1. PbCd<sub>3</sub>SeTe<sub>3</sub> in Pmm2, (001)-plane biaxial strain: -0.5%: HSE06 cell length a 4.687 Å, lattice parameter b 9.207 Å, lattice constant c 6.750 Å, ρ<sub>calc</sub> 5.737 g/cm^3, average nearest-neighbour interatomic distance 2.793 Å, minimum first-shell coordination distance d<sub>min</sub> of Se 2.687 Å
2. Ta<sub>7</sub>In in Cmmm, at a pressure of 3 GPa: r2SCAN cell length a 6.591 Å, lattice parameter b 13.05 Å, lattice constant c 3.381 Å, ρ<sub>calc</sub> 15.77 g/cm^3, average nearest-neighbour interatomic distance 2.839 Å, minimum first-shell coordination distance d<sub>min</sub> of In 2.975 Å
3. EuIr<sub>4</sub>Rh<sub>4</sub>Co<sub>4</sub> in I4/mmm: PBE+U cell length a 8.798 Å, lattice constant c 5.148 Å
4. MnFe6Co in P4/mmm: PBEsol cell length a 3.939 Å, lattice constant c 5.585 Å, ρ<sub>calc</sub> 8.602 g/cm^3, average nearest-neighbour interatomic distance 2.412 Å, minimum first-shell coordination distance d<sub>min</sub> of Co 2.419 Å, maximum distance from Co to its first-shell neighbors 2.419 Å
5. LaCu2Ga in P63/mmc: r2SCAN cell length a 4.227 Å, lattice constant c 10.08 Å, ρ<sub>calc</sub> 7.146 g/cm^3, average nearest-neighbour interatomic distance 2.614 Å, smallest separation between any copper atom and another atom 2.486 Å
6. Ga7P2As4Sb in R3m: r2SCAN cell length a 4.011 Å, lattice constant c 68.85 Å, ρ<sub>calc</sub> 5.045 g/cm^3, average nearest-neighbour interatomic distance 2.431 Å
7. Y<sub>2</sub>Al<sub>3</sub>Si<sub>2</sub> in C2/m: r2SCAN cell length a 10.17 Å, lattice parameter b 4.041 Å, lattice constant c 6.614 Å, ρ<sub>calc</sub> 3.925 g/cm^3, average nearest-neighbour interatomic distance 2.636 Å, lattice parameter β (conventional cell) 101.2 °; vs experiment: a = 10.22, b = 4.035, c = 6.617 Å (X-ray diffraction, on the paper's own axes)
8. C<sub>10</sub>H<sub>10</sub>Cl<sub>4</sub>N<sub>2</sub>Pt in C2/m, at a pressure of 1.5 GPa: r²SCAN+D3(BJ) cell length a 9.824 Å, lattice parameter b 11.50 Å, lattice constant c 6.651 Å, ρ<sub>calc</sub> 2.839 g/cm^3, average nearest-neighbour interatomic distance 1.321 Å, minimum first-shell coordination distance d<sub>min</sub> of H 1.030 Å; vs experiment: C10H10Cl4N2Pt (C2/m): b = 11.695 Å (single crystal, 173 K, single-crystal X-ray diffraction, on the paper's own axes)